First-principles data

harmonic transition-state theory on optB88-vdW//rev-vdW-DF2 gives the surface reaction MoOI₄_ads → MoOI₃_ads + I_ads on single-crystal Mo(321) (remark: the same calculation in rev-vdW-DF2 missed its lab check on barriers) a log10(kf/s⁻¹) at 200 °C of 8.2, a log10(kf/s⁻¹) at 300 °C of 8.9, a log10(kf/s⁻¹) at 400 °C of 9.4 and a log10 of the probability of reaction per surface impingement from the gas at 300 °C of 0.0.
PBE0-D3(BJ)//ωB97X-D3(BJ) gives the reactant-side complex (gas-phase protolysis, ZrCl₄ + N₂H₄ → Zr(NH₂NH)Cl₃ + HCl) (multiplicity = 1) (remark: not checked against measurements) an enthalpy relative to the separated reactants at 298 K of -103.8 kJ/mol.
r2SCAN+rVV10 gives the etch step (*Ge)(*Si)SiF2 + H(g) → (*Si)SiHF2 + *Ge• (H• breaking the Si-Ge back bond, from the Si side; once the site has reacted with 1 F2) on Si₀.₅Ge₀.₅(100)-(2×1), with one F on each dimer atom (initial bonded neighbors of one Si at the site: F 1.59 Å, F 1.59 Å, Si 2.34 Å, Ge 2.38 Å, 1.22 nm² slab cell) (remark: its electronic state is in doubt; one random arrangement of the alloy) a length of the Si–H bond formed in the reaction, in the product geometry of 1.46 Å.
rev-vdW-DF2 gives Ta(NMe2)5 adsorbed on bare W(110) (coverage 0.88 per nm², reacted: split into TaC8H24N4 (on W) and C2H6N (on W), 1 Ta-N bond opened) (remark: the same calculation in r2SCAN+rVV10 missed its lab check; other products may be lower) an energy change on reactive adsorption of the gas-phase molecule (negative if exothermic) of -3.04 eV.
DFT (LDA) gives Ca/Hf co-substituted wurtzite AlN with cation-site fractions of 8.33% Ca and 8.33% Hf ((0001) layer biaxially strained by +2%, one quasi-random Al₄₀Ca₄Hf₄N₄₈ structure, one polar domain) (remark: the same calculation in r2SCAN+rVV10 missed its lab check) a piezoelectric charge constant d33,f of a clamped film, perpendicular to the film plane of 11.08 pm/V.
r2SCAN+rVV10 gives the reaction In* + 3 F* + C2H6(g) → In vacancy + InF2(C2H5)(g) + HF(g) at a top In atom (originally bonded to 6 F) on InF₃(01-12) surface (periodic surface cell, 1.17 nm² in area) (remark: this method missed its lab check on which materials etch) an overall reaction energy, normalized per atom removed of 5.53 eV.
r2SCAN molecular dynamics predicts that one impact of a neutral 56 eV Ar atom on (0001) facet of a graphite crystal (incidence ⊥ surface, two top-layer C atoms 0.70 and 0.72 Å off the incident axis, slab T = 0 K, depth from the top host atom (+ below, − above)) (remark: the total energy wasn't well conserved; one trajectory, not a mean) has a kinetic energy (KE) of the substrate atoms at a simulation time of 27.4 fs of 20.97 eV, a kinetic energy (KE) of the substrate atoms at a simulation time of 38.1 fs of 13.96 eV, a kinetic energy (KE) of the substrate atoms at a simulation time of 149.8 fs of 28.48 eV, a kinetic energy (KE) of the substrate atoms at a simulation time of 326.8 fs of 24.00 eV, a kinetic energy (KE) of the substrate atoms at a simulation time of 480.6 fs of 19.64 eV and a kinetic energy (KE) of the substrate atoms at a simulation time of 693.3 fs of 24.52 eV.
PBEsol ΔSCF on r2SCAN+rVV10 geometries gives a C atom (bonded to 3 H and C; one of 4 alike) of intact adsorbed SiH3(NiPr2) on dehydrated amorphous SiO₂ with strained, exposed Si sites and 1.4 free OH/nm² (adsorbed at an areal density of 0.69/nm²) (remark: not checked against measurements; one small patch, and a learned potential made the glass; the surface is metastable, as it has a lower form; at best metastable, as a reacted form is lower) a ΔEB(C 1s) relative to C coordinated by 3 H and one C in SiH₃(NiPr₂) gas of 0.13 eV.
rev-vdW-DF2//r2SCAN+rVV10 gives the reaction O-H* + HfCp(NMe2)3 → O-Hf(C5H5)(NMe2)2* + HNMe2 (HfCp(NMe2)3 = (cyclopentadienyl)tris(dimethylamido)hafnium) at a full inhibitor layer of butyltrihydroxysilane (bound by Si(nBu)(OH)3 + OH* → SiC4H11O3* + H2O; 4.2 per nm²) on amorphous HfO2 with 6.7 OH per nm² (1.19 nm² cell) (remark: not checked against measurements; from a constrained structure, not a true saddle; one patch of a glass that a learned potential made; the reference layer relaxed to a lower form) an apparent barrier (transition state vs. separated reactants) of 6.62 eV, an activation energy Ea referenced to the adsorbed state of 7.28 eV and a change in transition-state energy due to the inhibitor (inhibited − uninhibited, most favorable site on each) of 8.03 eV.
rev-vdW-DF2 gives O out-diffusion at the Al/Rh-terminated RhAl(110) surface (O_sub → O_ads between lowest-energy sites, starting depth ≤ 2.15 Å, weakest-bound of 8 adatoms per cell (10.6 nm⁻²), the rest coadsorbed) (remark: not checked against measurements; the layer reconstructs the surface, and other reconstructions may be lower; a whole plane shifted sideways, so it may depend on the slab's size; metastable, as a structure with another adatom moved lies lower; the saddle leads back to the surface on both sides, so it isn't this hop's and may be wrong) a rate prefactor ν at 300 °C of 5.9e+12 s⁻¹.
r2SCAN-D4//PBE0-D3(BJ) gives the gas-phase reaction BiH2(iBu) → BiH3 + Me2C=CH2 (remark: not checked against measurements) an enthalpy of reaction at 298 K of 78.6 kJ/mol.
scalar-relativistic Hartree-Fock predicts that an isolated pair of neutral Na and Cd atoms (lowest electronic state found, spin-unrestricted) (remark: unlike r2SCAN's) has a N↑ − N↓ at 0.5 Å separation of 3 and a N↑ − N↓ at 0.7 Å separation of 3.
LAK on r2SCAN geometries gives an In atom (bonded to 6 O; 2.24 Å from the defect) at an O vacancy (charge +2; the missing O was bonded to 3 In and 1 Zn; nearest metals In at 2.1 Å, In at 2.2 Å, Zn at 2.4 Å, In at 2.8 Å and Zn at 3.5 Å) in amorphous indium gallium zinc oxide with an atomic ratio of In:Ga:Zn = 1:1:2 (remark: such values missed their lab check, which had only other elements; a learned potential made the glass; includes a lasting rearrangement of the glass) a ¹¹⁵In quadrupolar coupling constant C_Q of 257 MHz.
PBE0-D3(BJ) gives gaseous TaCl4(NEtMe) a molecular dipole moment of 4.74 D, an energy of the highest occupied molecular orbital of -7.98 eV, a theoretical energy difference between the LUMO and the HOMO of 5.05 eV, an E_ZPVE of 304.6 kJ/mol, an absolute entropy at 298 K (standard state) of 505 J/(mol K) and a harmonic vibrational frequency of the most intense IR band of 356 cm⁻¹.
B2GP-PLYP-D3(BJ)//ωB97X-D3(BJ) predicts that gas-phase negative ion formation via e⁻ + TaClBr₄ → TaClBr₃ + Br⁻ (remark: not checked against measurements) has a thermochemical threshold at 0 K of -0.17 eV.
DD-r2SCAN predicts that N at an interstitial site adjacent to Sn on a lattice site in diamond cubic Si [#227] (lowest-energy structure taken separately for each charge) has a charge-state transition level (+1/0) referenced to the VBM of 0.54 eV, a pressure coefficient of ε(+1/0) − EV of -5 meV/GPa and a pressure coefficient of EC − ε(+1/0) of -12 meV/GPa.
DFT-r2SCAN gives a missing O atom adjacent to O-site N in alpha-Al₂O₃ (charge +1, atom: Al with 4 O at 1.78 to 2.00 Å and 1 N at 1.87 Å, 1.9 Å from the defect) a QTAIM atomic charge of Al in the ground state of 2.47 e and an Al Bader charge variation ΔQ with respect to the perfect lattice of -0.04 e.
ωB97M-V//ωB97X-D3(BJ) predicts that the gas-phase dissociation TiF2(NMe2)2⁻ → TiF2(NMe2) + NMe2⁻ (remark: not checked against measurements) has an energy change on dissociation at 0 K of 3.47 eV.
ωB97M(2) with measured sublimation enthalpies and rev-vdW-DF2's formation energy of the solid gives the reaction TiCpCl3(g) + 15/2 [AlH(CH3)2]2(g) → Al3Ti(s) + AlCp(g) + 10 Al(CH3)3(g) + AlCl3(g) + 15/2 H2(g) (remark: the same calculation in ωB97M-V missed its lab check) a ΔH_298K for the reaction of 5.18 eV.
HSE06 ΔSCF on r2SCAN+rVV10 geometries gives a surface Ga atom (bonded to 3 O, and to Cl of the adsorbate; 1.3 Å below the adsorbate-free surface's top heavy atom) beside reacted Si2Cl6 (split into Cl5Si2 (on O) and Cl (on Ga)) on amorphous InGaZnO₄ with 6.9 OH groups/nm² (adsorbed at an areal density of 0.86/nm²) (remark: its lab check passed, but had no case like this; one small patch, and a learned potential made the glass; the surface is metastable, as it has a lower form; other products may be lower) a binding energy offset of the gallium 2p3/2 photoemission peak from the substrate's own peak of 0.76 eV.
DFT-r2SCAN gives Li₂Ca₂Ta₃O₁₀ [#139] a length of lattice vector a of 3.950 Å and a length of lattice vector c of 26.151 Å. As measured, it has a = 3.893, c = 26.591 Å (diffraction).
scalar-relativistic ωB97M-V gives the Cu–Br pair (neutral atoms, isolated) (lowest state found, E(AB) − E(A) − E(B)) (remark: not checked against measurements) a two-body interaction energy at 0.25 Å separation of 10331.7 eV, a two-body interaction energy at 0.3 Å separation of 6815.8 eV, a two-body interaction energy at 0.35 Å separation of 4495.4 eV, a two-body interaction energy at 0.4 Å separation of 3090.1 eV, a two-body interaction energy at 0.45 Å separation of 2215.1 eV and a two-body interaction energy at 0.5 Å separation of 1618.7 eV.
DFT-r2SCAN predicts that a Si dangling bond (backed by two O and one Si) with added H near the interface of SiO2 on Si(111) (1.4 Å deep in a-SiO₂, measured from interface 1) (remark: one site in one model; a lower structure may be missing; the same calculation in HSE06 missed its lab check) has an energy of passivation with H₂ molecules as the source or sink of atoms (EF midway between the Si VBM and CBM, negative if exothermic) of -1.50 eV.
HSE06 (partly with r2SCAN force constants) + T-matrix and Boltzmann transport gives Al-site Ce in wurtzite AlN [#186] (defects of charge +1 at 1×10²⁰ cm⁻³, 300 K, single-mode relaxation time approximation, no scattering by free electrons or holes) (remark: the same calculation in r2SCAN missed its lab check on dopants that give free carriers; the defect's scattering is probably a little low) a frequency at which the cumulative κL reaches 50% of its total of 6.7 THz and a phonon mean free path at 50% cumulative thermal conductivity of 52 nm.